Sr2CoTeO6 (P21/c): theory against experiment

### Néel temperature
| source | value | notes |
|---|---|---|
| r2SCAN+U | 16 K | calculated |
| measured | 15 K | on a powder |

### Highest zone-center phonon (calculated without LO-TO splitting)
| source | value | notes |
|---|---|---|
| r2SCAN+U | 724 cm⁻¹ | calculated |
| measured | 753 cm⁻¹ | powder, 295 K, unpolarised Raman scattering |